{"formula": "La2Pt", "sg": "P21/c, #14", "xc": "r²SCAN", "E_f [eV atom⁻¹]": -0.9}
{"formula": "RbCoS2", "sg": "I-42d, #122", "xc": "r²SCAN", "E_f [eV atom⁻¹]": -0.8}
{"formula": "Na2La3Fe3O12", "sg": "P1, #1", "xc": "r2SCAN+U", "E_f [eV atom⁻¹]": -2.4}
{"formula": "CoB", "sg": "P213", "xc": "r²SCAN", "E_f [eV atom⁻¹]": 0.0}
{"formula": "ZnNiF4", "sg": "P21/c, #14", "xc": "r²SCAN", "E_f [eV atom⁻¹]": -2.4}
{"formula": "NH4HPCl3", "sg": "P-1, #2", "xc": "r2SCAN+D4", "E_f [eV atom⁻¹]": -0.6}
{"formula": "Cr2Re2Mn", "sg": "I4/mmm, #139", "xc": "GGA-PBE", "E_f [eV atom⁻¹]": 0.1}
{"formula": "Sr2Pt5O12", "sg": "P-1", "xc": "r2SCAN+rVV10", "E_f [eV atom⁻¹]": -1.2}
{"formula": "ReMnB", "sg": "Pnma, #62", "case": "nonmagnetic calculation", "xc": "GGA-PBE", "E_f [eV atom⁻¹]": -0.3}
{"formula": "MgTi4N2", "sg": "R3m, #160", "xc": "r²SCAN", "E_f [eV atom⁻¹]": -1.2}
{"formula": "norsethite barium magnesium carbonate", "sg": "R-3m, #166", "xc": "HSE", "E_f [eV atom⁻¹]": -2.2, "experimental value": "formation enthalpy -2351 kJ/mol (powder, 298.15 K, temperature dependence of the solubility product)"}
{"formula": "RbKNaAs", "sg": "F-43m, #216", "xc": "r²SCAN", "E_f [eV atom⁻¹]": -0.4}
{"formula": "BHS", "sg": "R-3, #148", "xc": "r²SCAN", "E_f [eV atom⁻¹]": -0.4}
{"formula": "Li2PbSiS4", "sg": "I-42m, #121", "xc": "r2SCAN+rVV10", "E_f [eV atom⁻¹]": -1.1}
{"formula": "Al2HfO5", "sg": "Cmcm, #63", "xc": "GGA-PBE", "E_f [eV atom⁻¹]": -3.1}
{"formula": "Ca2VSbO6", "sg": "Cmc21", "xc": "r²SCAN", "E_f [eV atom⁻¹]": -2.7}
{"formula": "Sc2O(OH)2Br2·H2O", "sg": "P-1, #2", "xc": "r2SCAN+rVV10", "E_f [eV atom⁻¹]": -2.1}
{"formula": "spinel zinc ferrite", "sg": "Fd-3m, #227", "xc": "r2SCAN+U", "E_f [eV atom⁻¹]": -1.7, "experimental value": "formation enthalpy -1188.1 kJ/mol, or -1.7591 eV/atom (franklinite, 298.15 K)"}
{"formula": "Li2NiTiO4", "sg": "I4/mmm", "case": "no spin", "xc": "r2SCAN+U", "E_f [eV atom⁻¹]": -2.2}
{"formula": "Rb2BiCl4", "sg": "I4/mcm, #140", "xc": "r²SCAN", "E_f [eV atom⁻¹]": -1.7}
{"formula": "Lu4O5I2", "sg": "R-3m, #166", "xc": "r²SCAN", "E_f [eV atom⁻¹]": -3.2}
{"formula": "ordered Cs0.5Li0.5Te", "sg": "I4/mcm, #140", "xc": "r²SCAN", "E_f [eV atom⁻¹]": -0.9}
{"formula": "ZrTaS3", "sg": "P6322, #182", "xc": "r²SCAN", "E_f [eV atom⁻¹]": -1.6}
{"formula": "Li3CuTe2", "sg": "I-42d, #122", "xc": "r²SCAN", "E_f [eV atom⁻¹]": -0.9}
{"formula": "BaCaCdP2", "sg": "Cmc21", "xc": "HSE", "E_f [eV atom⁻¹]": -1.1}
{"formula": "AgRuF6", "sg": "R-3, #148", "xc": "r²SCAN", "E_f [eV atom⁻¹]": -1.8}
{"formula": "IrOF", "sg": "Pmn21", "xc": "r²SCAN", "E_f [eV atom⁻¹]": -0.9}
{"formula": "tin(IV) selenite", "sg": "P21/c, #14", "xc": "GGA-PBE", "E_f [eV atom⁻¹]": -1.0}
{"formula": "antiperovskite Y3TlC", "xc": "r²SCAN", "E_f [eV atom⁻¹]": -0.6}
{"formula": "CeRh2B2C", "sg": "I4/mmm, #139", "xc": "GGA-PBE", "E_f [eV atom⁻¹]": -0.6}
{"formula": "NaReGe4", "sg": "I4/mcm, #140", "xc": "r²SCAN", "E_f [eV atom⁻¹]": 0.1}
{"formula": "CsFeCrTe2", "sg": "I-4m2", "xc": "r2SCAN+rVV10", "E_f [eV atom⁻¹]": -0.5}